DFT results

CsNbF6 (cesium hexafluoroniobate) (space group R-3, #148), (11-20) surface, 8.0 Å slab by DFT-PBEsol → E_vac − E_VBM 9.59 eV
CdHgCl4 (space group C2/m), sheet, 2 layers by r2SCAN+D3(BJ) → E_vac − E_VBM 8.00 eV
HfZrO4 (space group Pc), (010) surface, 15.7 Å film by PBE0@PBE → E_vac − E_VBM 8.90 eV
CdSe, (10-10) film, about 15 Å thick by RPBE → E_vac − E_VBM 5.61 eV
CaTlScN2 (space group R3m), (11-20) surface, 6.8 Å film by DFT-PBEsol → E_vac − E_VBM 3.75 eV
HfO2 (hafnium oxide) (space group P42/nmc, #137), (100) surface, 3.6 Å slab by WC → E_vac − E_VBM 6.10 eV
B2NP(11-20) surface (space group R3m, #160), 8.7 Å slab by DFT-PBE → E_vac − E_VBM 4.79 eV
antifluorite lithium telluride(111) surface, 11.2 Å slab by DFT (LDA) → E_vac − E_VBM 4.82 eV
RbO3Br(11-20) surface (space group R3m, #160), 12.3 Å slab by PBE0@PBE → E_vac − E_VBM 8.05 eV
In2O3, (0001) film, about 10 Å thick, with Y for the outermost In by PBE0@PBE → E_vac − E_VBM 5.29 eV
zinc-blende aluminum phosphide(110) surface, 11.6 Å slab by DFT-PBE → E_vac − E_VBM 5.73 eV
TiSiO4 (titanium orthosilicate) (space group Cmmm, #65), (100) surface, 9.4 Å slab by PBEsol+U → E_vac − E_VBM 7.52 eV
SnO2 (tin dioxide) (space group P42/nmc, #137), (100) surface, 10.8 Å slab by DFT (r2SCAN) → E_vac − E_VBM 6.97 eV; vs experiment: SnO2 (P42/mnm): ionisation energy = 8.6 eV
BN (boron nitride), point defect V_N× in a sheet, in-plane strain εxx = εyy = +1.6%, 32 atoms per cell by PBE0@PBE → E_vac − E_VBM 3.48 eV
Mg2AsCl(11-20) surface (space group R3m, #160), 4.4 Å slab by SCAN → E_vac − E_VBM 5.56 eV
Ta2O5 (tantalum pentoxide) (space group Pmmn, #59), (010) surface, 13.0 Å slab by DFT-PBEsol → E_vac − E_VBM 5.64 eV
GeSe (germanium selenide), two-dimensional crystal by DFT (r2SCAN) → E_vac − E_VBM 4.64 eV
K2ClBr(11-20) surface (space group R-3m, #166), 4.5 Å slab by PBE+D3(BJ) → E_vac − E_VBM 5.86 eV
GeSiO4(001) surface (space group P21, #4), 14.1 Å slab by DFT-PBEsol → E_vac − E_VBM 8.08 eV
In2SeS (space group P63mc, #186), two-dimensional crystal, 1 monolayer by PBE+D3 (remark: doubtful) → E_vac − E_VBM 6.29 eV
RbInS2(110) surface (space group I-42d, #122), 10.4 Å slab by DFT (LDA) → E_vac − E_VBM 5.33 eV
Mg4SSe3 (space group R3m), (11-20) surface, 10.3 Å film by hybrid DFT (HSE06) → E_vac − E_VBM 6.84 eV
In2TeSe (space group R3m, #160), two-dimensional crystal, 1 monolayer by PBE+D3(BJ) (remark: doubtful) → E_vac − E_VBM 5.29 eV
Pt2SSe3 (space group Cm, #8), two-dimensional crystal, 1 monolayer by r2SCAN+D3(BJ) (remark: doubtful) → E_vac − E_VBM 6.24 eV
GaS (gallium(II) sulfide) (space group P-6m2, #187), two-dimensional crystal, 2-layer by PBE+D4 → E_vac − E_VBM 5.95 eV; vs experiment: GaS (P63/mmc): ionisation energy = 6.5 eV (ultraviolet photoemission in ultrahigh vacuum)
LiAsSe2 (space group Cc), (010) surface, 5.4 Å film by PW91 → E_vac − E_VBM 5.27 eV
MoWS4 (space group C2/m, #12), two-dimensional crystal, 2-layer by PBE+D3(BJ) → E_vac − E_VBM 5.34 eV
NaSb(001) surface (space group P21/c, #14), 5.6 Å slab by HSE06@PBE → E_vac − E_VBM 3.94 eV
2H-aluminum nitride(10-10) surface, 5.4 Å slab by HSE06@PBE → E_vac − E_VBM 6.56 eV; vs experiment: AlN (P63mc): ionisation energy = 9.5 eV (air-exposed epitaxial film, unchanged after sputter and anneal, synchrotron ARUPS)
rock-salt PbSe (space group Fm-3m), (001) surface, 12.2 Å film by DFT-PBEsol → E_vac − E_VBM 4.45 eV
Cd2ZnTe3(11-20) surface (space group P3m1, #156), 9.2 Å slab by DFT-PBE → E_vac − E_VBM 5.30 eV
BP (boron phosphide), two-dimensional crystal by optB86b-vdW → E_vac − E_VBM 5.24 eV